Computed values

Cu2AuAl (Fm-3m, no. 225) | EAM (force field) | average volume per atom: 14 Å^3/atom
Co2GeSi (P2_1, no. 4), (001) in-plane biaxial strain of +2% | PET-OMAD-S+D3(BJ) (machine-learned potential) | average volume per atom: 11 Å^3/atom
antifluorite Mg2Sn (Fm-3m, no. 225), at a pressure of 1 GPa | MACE-MPA-0 (machine-learned potential) | average volume per atom: 25 Å^3/atom; vs experimental value: Mg2Sn (Fm-3m) at ambient pressure: volume 25.73 Å³/atom (diffraction)
K2AgF4 (I4/mmm, no. 139) | PET-MAD-S 1.6 (machine-learned potential) | average volume per atom: 17 Å^3/atom; vs experimental value: K2AgF4 (Cmce): volume 17.95 Å³/atom (200 K, diffraction)
Mn3PtZn4 (Cmmm), no spin | GGA-PBEsol | average volume per atom: 13 Å^3/atom
Ti2CoCu (P4/mmm, no. 123) | EAM (force field) | average volume per atom: 14 Å^3/atom
CoCuSn8 (C222, no. 21) | GGA-PBE | average volume per atom: 24 Å^3/atom
Pb2FeNbO6 (P4/mmm), +1.2% biaxial strain in the (001) plane | GGA-PBE (remark: not the ground state) | average volume per atom: 13 Å^3/atom